| formula | symmetry | system | lab value | functional | remark | result |
|---|---|---|---|---|---|---|
| YGa2 | P6/mmm, No. 191 | - | - | MACE-MPA-0 (machine-learned potential) | without LO-TO splitting | highest Γ-point phonon frequency 256 cm⁻¹ |
| AlBN2 | Amm2, No. 38 | - | - | HSE06@PBE | - | computed energy gap 4.42 eV |
| Al2Se3 | R3, No. 146 | +0.75% biaxial strain in the (0001) plane | - | GLLB-SC | doubtful | mh* (harmonic average over directions) 1.438 m₀ |
| Hf3Zr2N5 | R-3m, No. 166 | - | - | SCAN | - | mean atomic volume 11.6 Å³/atom |
| ZrTa2W3C6 | Cm, No. 8 | -1.6% uniaxial strain along [010] | - | PET-OMat-S (machine-learned potential) | - | energy difference ΔE with respect to the unstrained lattice 3.382 meV atom⁻¹; applied uniaxial stress (σ > 0 for tension) -6.258 GPa |
| Mo6SnAs | Pm-3, No. 200 | - | - | PET-OMAD-S (machine-learned potential) | - | bulk modulus 230 GPa |
| W2MoN3 | P3m1 | +1% biaxial strain in the (0001) plane | - | PBE | doubtful | energy difference ΔE with respect to the unstrained lattice 2.934 meV atom⁻¹ |
| WMoO6 | Pm | +2.4% uniaxial strain along [010] | - | GW (G₀W₀@PBE) | - | computed energy gap 2.44 eV |
| B2PAs | P-4m2, No. 115 | - | - | LDA | - | mean atomic volume 12.5 Å³/atom |
| RuIr3O8 | R-3 | +3% biaxial strain in the (11-20) plane | - | PBE | - | mean atomic volume 10.3 Å³/atom |
| cuprite Cu2O | - | -1.2% biaxial strain in the (111) plane | unstrained Cu2O (Pn-3m): band gap = 2.17 eV | r2SCANh | - | computed energy gap 1.53 eV |
| TlSe-type TlInS2 | - | - | TlInS2 (C2/c): electronic permittivity = 6.55 (in the basal plane, 300 K, Wemple-DiDomenico fit to the visible and near-infrared index), refractive index = 2.56 (in the basal plane, 300 K, Wemple-DiDomenico fit to the index from reflection and transmission) | PBEsol | doubtful | direction-averaged optical dielectric constant 8.409; n∞ (orientational average) 2.900 |
| Mg3Zn5O8 | Pm | - | - | PET-OMAD-S+D3(BJ) (machine-learned potential) | - | mean atomic volume 11.6 Å³/atom |
| InAlO3 | R3c | - | - | PBEsol | - | εs 13.4 |
| PbCdS2 | R-3m, No. 166 | - | - | PBEsol | without LO-TO splitting | highest Γ-point phonon frequency 251 cm⁻¹ |
| chalcopyrite CuInSe2 | - | +0.5% biaxial strain in the (001) plane | unstrained CuInSe2 (I-42d): a = 5.781, c = 11.642 Å; unstrained CuInSe2 (chalcopyrite, I-42d): density = 5.77 g/cm³ | PBEsol | - | unit-cell parameter a 5.796 Å; lattice constant c 11.53 Å; volumetric mass density 5.767 g/cm³; avg. NN distance rNN 2.454 Å; min. Cu–1NN distance 2.399 Å; d_max from Cu to its first coordination shell 2.399 Å |